Simulation summary

| Crystal | Symmetry | System | Theory | Remark | Theoretical band gap [eV] | experiment |
|---|---|---|---|---|---|---|
| monoclinic Ba6Se3TeS2 | C2/m, No. 12 | biaxial ε∥ = -3%, (001) plane | DFT (PBEsol) | - | 1.45 | - |
| orthorhombic Cd2SiO4 | Fddd, No. 70 | - | DD-r2SCANH | - | 4.47 | - |
| cubic magnesium mercury sulfide Mg3HgS4 | P-43m, No. 215 | pressure: 2 GPa | HSE06 hybrid DFT | - | 3.10 | - |
| ScSbNi2O6 | R3 | -1.5% biaxial strain in the (11-20) plane, other dimensions held | r2SCAN meta-GGA | not the ground state | 2.30 | - |
| ScB4N5 | I-4m2 | on the lattice of AlB4N5 | DFT (PBEsol) | - | 0.00 | - |
| tetragonal indium gallium nitride InGa2N3 | I-4m2, No. 119 | uniaxially strained by +3% along [001] | HSE06 hybrid DFT | - | 1.70 | - |
| rhombohedral sodium scandium bismuth oxide NaSc2BiO6 | R3, No. 146 | pressure: 16 GPa | HSE06 hybrid DFT | - | 3.86 | - |
| cubic barium magnesium molybdenum oxide Ba2MgMoO6 | Fm-3m, No. 225 | - | DD-r2SCANH | - | 4.22 | band gap 2.7 eV (powder, diffuse reflectance) |
| tetragonal SiGe7 | P-4m2, No. 115 | - | DFT (PBEsol) | - | 0.16 | - |
| monoclinic calcium gallium oxide CaGa2O4 | P2_1, No. 4 | - | DD-r2SCANH | - | 6.38 | - |
| monoclinic zirconium titanium telluride ZrTiTe4 | P2/m, No. 10 | biaxial ε∥ = +1.2%, (100) plane | r2SCAN+rVV10 | - | 0.00 | - |
| rhombohedral Pb2TeBr2 | R-3m, No. 166 | keeping the Pb2SeBr2 lattice | GLLB-SC | - | 2.81 | - |
| Ruddlesden–Popper Sr4Ti3O10 | - | biaxial ε∥ = +1.6%, (110) plane | r2SCAN meta-GGA | - | 2.20 | Sr4Ti3O10 (I4/mmm): band gap 3.39 eV (film, 49.3 nm, in the basal plane, ellipsometry and reflectivity) |
| tetragonal Al2GeTe | I-42d, No. 122 | +0.75% shear deformation between [100] and [001] | B3LYP+SOC | - | 2.08 | - |
| tetragonal indium sulfide In2S3 | I4_1md, No. 109 | - | HSE06 hybrid DFT | - | 2.88 | In2S3 (I41/amd): band gap 2.1 eV |
| monoclinic InAl4Sb2P3 | Cm, No. 8 | - | MS-B86bl | - | 1.12 | - |
| trigonal AsSeI | P3m1, No. 156 | - | r2SCAN0 | - | 2.38 | - |
| Cd2HgSTe2 | Imm2 | - | HSE06 hybrid DFT | - | 0.89 | - |
| monoclinic Fe-Ir-Au compound Fe2IrAu | C2/m, No. 12 | - | MS-B86bl | - | 0.00 | - |
| orthorhombic GaAl3PAs3 | Amm2, No. 38 | biaxial ε∥ = +1.5%, (001) plane | HLE17 | - | 1.52 | - |
| hexagonal Sc-Al compound ScAl2 | P6/mmm, No. 191 | - | SCAN | - | 0.00 | ScAl2 (C15 (Cu2Mg type), Fd-3m): band gap 0 eV (a metal, no gap) |
| pyrochlore Ca2Ta2O7 | - | - | HSE06 hybrid DFT | - | 3.79 | - |
| monoclinic BaSI | C2/m, No. 12 | - | GW (G0W0@PBEsol) | - | 3.13 | - |
| tetragonal Co-Hf-Ga compound Co2HfGa | P4/mmm, No. 123 | - | LAK | - | 0.00 | - |
| orthorhombic calcium indium chloride CaInCl3 | Cmcm, No. 63 | keeping the CaInBr3 lattice | HSE12+SOC | - | 4.45 | - |
| BeZnS2 | P-4m2 | +1.5% biaxial strain in the (001) plane | DFT (PBEsol) | - | 3.00 | - |
| cubic platinum copper antimonide Pt6CuSb | Fm-3m, No. 225 | - | SG4 | - | 0.00 | - |
| monoclinic Zn2HgSe2Te | Cm, No. 8 | - | M06 | - | 0.53 | - |
| cubic Fe-Pd-Ni compound FePdNi4 | F-43m, No. 216 | - | DFT (PBEsol) | - | 0.00 | - |
| trigonal indium gallium arsenide InGaAs2 | P3m1, No. 156 | keeping the InGaSb2 lattice | SCAN | - | 0.00 | Ga0.5In0.5As (alloy, F-43m): band gap 0.72 eV (polycrystal, 300 K, direct, n = 5e16 to 2.5e18 cm-3, photoconductivity) |
| CsSbO2 | C2/c | - | OFR2 | - | 2.46 | - |
| Zr3Sn | P63/mmc | - | DFT (PBEsol) | - | 0.00 | Zr3Sn (A15, Pm-3n): band gap 0 eV (a metal, no gap) |